First-principles data

Crystal & Symmetry & System & Theory & Remark & Result & experimental value \\
\hline
SrPmCdF7 & P-1 & - & r²SCAN+rVV10 & 4f moments left out & net spin moment 0.0 μB/atom & - \\
AlPt$_3$ & I4/mcm & - & r²SCAN & - & ΔE$_f$ -0.7 eV per atom & AlPt3 (P4/mbm): formation enthalpy = -280 kJ/mol (quoted from the de Boer 1988 and Pretorius 1991 compilations) \\
LaNi$_2$P$_2$ & I4/mmm & - & r²SCAN & - & ΔE$_f$ -1.1 eV per atom & - \\
CdCuHgTe$_3$ & C2/m & - & r²SCAN+rVV10 & - & ΔE$_f$ -0.1 eV per atom & - \\
K7AsS2 & Ibam & - & HSE06+D3 & - & volume per atom 31 Å³ per atom & - \\
BaPbZr & I4/mmm & no spin & r²SCAN+rVV10 & - & mass density 7.23 g/cm³; cohesion energy 4.17 eV per atom; density of states at the Fermi energy 0.859 per eV per atom & - \\
CsGa$_5$Se$_{12}$Zn$_4$ & P1 & - & r²SCAN+rVV10 & - & ΔE$_f$ -0.9 eV per atom & - \\
Al$_2$B$_6$Ni$_{20}$V & Fm$\bar{3}$m & - & r²SCAN & - & mass density 7.98 g/cm³; energy above the lowest-energy combination of other phases -8 meV/atom; cohesion energy 5.27 eV per atom; density of states at the Fermi energy 0.50 per eV per atom & - \\
Ga$_{11}$N$_{12}$Zn & P31m & - & r²SCAN & - & net spin moment 0.0 μB/atom & - \\
HfLa$_2$O$_{12}$Ta$_2$Zr & Pc & - & r²SCAN & - & energy above the lowest-energy combination of other phases 2 meV/atom & - \\
AsCa$_4$Sb & I4mm & - & r²SCAN+rVV10 & - & volume per atom 29 Å³ per atom & - \\
CuCd3InS5 & C2 & - & r²SCAN & - & net spin moment 0.0 μB/atom & - \\
BiCu$_3$Ni$_2$ & P4/nmm & - & r²SCAN & - & volume per atom 15 Å³ per atom & - \\
Be2InPN4 & I-42m & - & r²SCAN+rVV10 & - & compression modulus 208 GPa & - \\
As$_2$Mg$_2$O$_7$ & P2$_1$ & - & r²SCAN & - & ΔE$_f$ -2.0 eV per atom & - \\
AlNi$_5$Si & P4/mmm & - & r²SCAN & the magnetic order is undecided & maximum local moment m$_{max}$ 0.08 μ_B; saturation magnetization 0.05 T; Fermi-level spin polarization magnitude 48 %; energy of the lowest non-ferromagnetic order relative to the ferromagnetic state 1 meV per magnetic atom & - \\
Ca$_6$O$_8$Sn(211) surface & Fm$\bar{3}$m & - & r²SCAN & on (211), C next to Ca, H to Ca and O & ΔE‡_diss from CH$_4$(g) (r²SCAN) 0.07 eV; r2SCAN E$_{act}$ for CH$_4$_ads dissociation 0.38 eV; E$_{TS}$(CH$_4$ dissociation, r²SCAN) 0.07 eV & - \\
BaLiN(100) surface & P4$_2$/mmc & - & r²SCAN & - & work function Φ 1.6 eV & - \\
BaP$_{10}$(010) surface & Cmc2$_1$ & - & r²SCAN & - & surface formation energy 0.3 J m-2 & - \\
Ag$_2$CsSSe$_3$V & C2 & - & r²SCAN & - & ΔE$_f$ -0.7 eV per atom & - \\
Lu8Hf3Se18 & C2/m & - & r²SCAN+D4 & - & mass density 7.16 g/cm³; energy above the lowest-energy combination of other phases 31 meV/atom & - \\
I$_6$PbTi & P$\bar{3}$1c & - & r²SCAN+rVV10 & - & ΔE$_f$ -0.8 eV per atom & - \\
Zn4PSeSCl & Pmmn & - & HSE06 & - & computed band-gap energy 2.0 eV & - \\
AuNb$_{11}$O$_{40}$Sr$_8$Tl$_4$ & P4/m & - & r²SCAN & - & net spin moment 0.0 μB/atom & - \\